First-principles data

B1 LiF by RPBE+D3 → calculated energy band gap 9.04 eV [expt.: band gap 13.6 eV (direct, at zone centre)]
α-Fe by r²SCAN → bulk modulus 183 GPa [expt.: bulk modulus 170 GPa (293 K)]
Cd7 Hg1 S8 (Cm, No. 8), +2% biaxial strain in the (010) plane by GGA-PBEsol → longest Hg bond length in the first coordination shell 2.565 angstrom, (010) out-of-plane strain -2.188 %
Mg1 O2 Zn1 (P3m1, No. 156), P3m1 order with 33% unlike pairs by GGA-PBEsol → V/N 11.9 A^3/atom
MnPtNi6 (P4/mmm) by LDA (remark: doubtful: it includes the strain energy of another functional's geometry) → heat of formation -0.02 eV/atom
Ag1 Hf2 Ir1 Sn2 (R3m, No. 160) by HSE06@PBE → calculated minimum direct energy gap 1.712 eV
Ge1 Rh1 (Pm-3m, No. 221), +2.25% shear strain between [110] and [001] by PW91 → near-Fermi-level density of states (DOS, window half-width ≈ 0.2 eV) 1.197 states/eV per atom, ⟨vF⟩ 3.345 10⁵ m/s, total energy per atom referenced to zero strain 0.769 meV/atom, shearing stress 0.786 GPa
C8 Hf5 Nb3 (P4/mmm, No. 123), +1.5% biaxial strain in the (100) plane by LDA → calculated energy band gap 0.00 eV
Ge1 Li2 Mo1 O6 (R-3, No. 148), at 8 GPa by r²SCAN → length of lattice vector a 4.924 angstrom, lattice parameter c 12.95 angstrom, theoretical density 5.102 g/cc, mean nearest-neighbour distance 1.879 angstrom, distance from molybdenum to the closest atom in its first coordination shell 1.899 angstrom, longest Mo bond length in the first coordination shell 1.899 angstrom
As1 B1 (P63/mmc, No. 194) by revPBE (remark: doubtful: it includes the strain energy of another functional's geometry) → heat of formation 0.97 eV/atom
Ba1 O6 Pb1 Sn2 (I4mm, No. 107), on the lattice of BaPbTi2O6 by GGA-PBEsol → lowest zone-center optical phonon frequency (negative if imaginary) -145.4 cm^-1, direction-averaged optical dielectric constant 5.179, zero-frequency electronic refractive index (directional average) 2.276, birefringence (ne − no) -0.023
Al1 O4 Sc1 Zn1 (R3m, No. 160), -0.75% biaxial strain in the (0001) plane by LDA → electron band mass 0.42 m_e
N1 Zr1 (P63/mmc, No. 194), -1.5% uniaxial strain along [11-20] by CHGNet 0.3.0 (machine-learned potential) → V/N 12.2 A^3/atom [expt.: unstrained N1 Zr1 (Fm-3m): volume 11.99 Å³/atom (diffraction)]
Ag2GaAlO4 (Pc) by LDA (remark: doubtful: it includes the strain energy of another functional's geometry) → heat of formation -1.67 eV/atom
Sr2Sc2CAs2 (P-6m2) by SevenNet-l3i5 (machine-learned potential) → lowest zone-center optical phonon frequency (negative if imaginary) 53.37 cm^-1
zinc-blende InP, -1% biaxial strain in the (001) plane by GGA-PBE → total energy per atom referenced to zero strain 1.444 meV/atom, average in-plane stress (tensile positive) -0.874 GPa
Li1 O3 W1 (R-3c, No. 167) by GGA-PBEsol (remark: without LO-TO splitting) → highest Γ-point phonon frequency 834 cm^-1
Cd1 P2 Ru1 (R3m, No. 160) by SevenNet-0 (machine-learned potential) (remark: doubtful: it relaxed to a cell whose proportions differ from the given one's by over 8%) → heat of formation -0.11 eV/atom
Ba2 Ca1 O9 Sn3 (Amm2, No. 38) by GGA-PBE (remark: doubtful) → directional harmonic mean hole mass ⟨1/mh*⟩⁻¹ 1.053 m_e
Ga5 In3 N8 (Pm, No. 6), +1.5% biaxial strain in the (001) plane by PW91 → total energy per atom referenced to zero strain 5.078 meV/atom, average in-plane stress (tensile positive) 3.955 GPa
Ge1 In1 (I-4m2, No. 119) by GGA-PBEsol → near-Fermi-level density of states (DOS, window half-width ≈ 0.2 eV) 0.484 states/eV per atom
Cd6S3SeTe2 (P3m1) by GGA-PBEsol → bulk modulus 51 GPa
Ag2PbAsI (P3m1) by GGA-PBE → Debye temperature ΘD from the average sound velocity 137.1 K
NaAgLu2O4 (I-4m2) by MACE-MPA-0 (machine-learned potential) → Voigt–Reuss–Hill shear modulus 52.78 GPa, aggregate Young's modulus Y (VRH) 137.5 GPa, elastic modulus C11 218.2 GPa, elastic modulus C12 116.0 GPa, elastic modulus C13 75.38 GPa, elastic modulus C33 130.2 GPa
Ag1 Br2 Cu1 (R3m, No. 160) by SevenNet-l3i5 (machine-learned potential) → bulk modulus 31 GPa
GeSi5C5Sn (Cm) by GGA-PBE (remark: doubtful: it includes the strain energy of another functional's geometry) → heat of formation 0.25 eV/atom
C5 Ge1 Si4 (R3m, No. 160) by PET-OMat-S (machine-learned potential) → elastic modulus C44 150.1 GPa
N8 Si5 Zr1 (I-4, No. 82) by PET-MAD-S 1.6 (machine-learned potential) → lowest zone-center optical phonon frequency (negative if imaginary) 94.48 cm^-1
Al1 F3 (Pm-3m, No. 221), +1.5% uniaxial strain along [001] by PET-OMat-S (machine-learned potential) → total energy per atom referenced to zero strain 2.290 meV/atom, uniaxial stress σ (positive in tension) 3.984 GPa
Hf1 O4 Sn1 (P-421m, No. 113) by GLLB-SC → electron band mass 0.44 m_e
WC-type NbN (P-6m2), +2% biaxial strain in the (0001) plane by optB88-vdW → V/N 11.4 A^3/atom [expt.: unstrained NbN (P-6m2): volume 10.44 Å³/atom (diffraction)]
Nb1 O8 Tl6 V1 (Amm2, No. 38), +1.6% biaxial strain in the (001) plane, other dimensions held by PET-OMAD-S (machine-learned potential) → total energy per atom referenced to zero strain 1.688 meV/atom, average in-plane stress (tensile positive) 0.826 GPa